First-principles data

When Mo2Th (Fd-3m, no. 227) is calculated with DFT-PBEsol, the volume is 20 Å³ per atom.

We ran DFT-r2SCAN on Al3Co3Ni2 (P4/mmm, no. 123) and found that its volume is 12 Å³ per atom.

We ran DFT-r2SCAN on Al7Cu4GaNi4 (P-43m, no. 215) and found that its volume is 12 Å³ per atom.

When AgAl2CuO4 (R-3m, no. 166) is calculated with r2SCAN+rVV10, the volume is 10 Å³ per atom.

We ran DFT-r2SCAN on Ge2Sn (I4_1/amd, no. 141) and found that its volume is 27 Å³ per atom.

We ran r2SCAN+rVV10 on La2PtSe2 (Pnma, no. 62) and found that its volume is 28 Å³ per atom.

When InSnTe3 (P21/m) is calculated with optB88-vdW, the volume is 32 Å³ per atom.

When RhTeY (F-43m, no. 216) is calculated with r2SCAN+rVV10, the volume is 23 Å³ per atom.

When Al3Ca (P6_3/mmc, no. 194) is calculated with DFT-r2SCAN, the volume is 21 Å³ per atom.

We ran DFT-r2SCAN on C15Hf8Sc4Ta4 (P2/c, no. 13) and found that its volume is 13 Å³ per atom.

When iron monosilicide (FeSi) (P6/mmm, no. 191) is calculated with DFT-r2SCAN, the volume is 13 Å³ per atom.

We ran DFT-r2SCAN on O6Sc5 (C2/m, no. 12) and found that its volume is 12 Å³ per atom.

We ran r2SCAN+U on vanadium(II) oxide (VO) (Cmcm, no. 63) and found that its volume is 10 Å³ per atom. In the lab, VO (Fm-3m) shows a volume of 8.74 Å³/atom (diffraction).

When monoclinic CoSb2 (P21/c) (no spin) is calculated with DFT-r2SCAN, the volume is 20 Å³ per atom.

When ScMoO5 (C2/c) is calculated with r2SCAN+U, the volume is 16 Å³ per atom.

When Gd2IrTe (Cmcm, no. 63) is calculated with r2SCAN+rVV10, the volume is 26 Å³ per atom.

We ran r2SCAN+rVV10 on ordered Cd0.2Zn0.8Se (I-4, no. 82) and found that its volume is 24 Å³ per atom.

When GeB3O6 (Pa-3) is calculated with DFT-r2SCAN, the volume is 13 Å³ per atom.

When dibarium germanate (Ba2GeO4) (Pna2_1, no. 33) is calculated with DFT-HSE06, the volume is 17 Å³ per atom.

We ran r2SCAN0 on Sr16Zr7PoO32 (P-1) and found that its volume is 15 Å³ per atom.

We ran r2SCAN+rVV10 on S8Si3Zr (P2_1/c, no. 14) and found that its volume is 23 Å³ per atom.

When B2Co2La4NaZn2 (I4/mmm, no. 139) is calculated with r2SCAN+rVV10, the volume is 22 Å³ per atom.

When In4S3 (Pnnm, no. 58) is calculated with r2SCAN+rVV10, the volume is 25 Å³ per atom.

We ran SCAN on Al4Cu4S7Te (Pm, no. 6) and found that its volume is 19 Å³ per atom.